formula; symmetry; method; remark; calculated band gap [eV]; observed
orthorhombic InMg2CuS4; Pmn21, No. 31; HSE06; -; 2.46; -
chalcopyrite GaCuS2; I-42d, No. 122; r2SCAN+rVV10; -; 1.28; band gap = 2.5 eV (10 K, free-exciton photoluminescence)
trigonal Ge2Te3; P-31m, No. 162; HSE06; -; 0.00; -
monoclinic Mg3SeS2; Cc, No. 9; HSE06; -; 4.12; -
tetragonal VTmO4; I41/amd, No. 141; r2SCAN+U; 4f levels left out; 3.36; band gap = 3.7 eV (optical measurement)
tetragonal Ti2SiAsTe2; P-4m2, No. 115; r2SCAN+rVV10; -; 0.00; -
orthorhombic CdMg3S4; Pmn21, No. 31; HSE06; -; 3.89; -
orthorhombic Ce3SbAs2; Immm, No. 71; r2SCAN+rVV10; -; 0.00; -
monoclinic V2AgNaO4F4; P2/c, No. 13; HSE06; -; 3.11; -
monoclinic BeHg2Te3; Cc, No. 9; HSE06; -; 1.13; -
MgAuZn; Cmcm; r2SCAN; -; 0.00; -
monoclinic Mg2Si2As3P; C2, No. 5; r2SCAN; -; 1.52; -
monoclinic MgTeO4; P21/c, No. 14; HSE06; -; 3.44; -
orthorhombic TiSc2O5; Pnma, No. 62; DD-r2SCANH; -; 4.39; -
tetragonal GaCuI4; P-42c, No. 112; HSE06; -; 2.73; -
trigonal GaInCu2O4; P-3m1, No. 164; HSE06; -; 1.87; -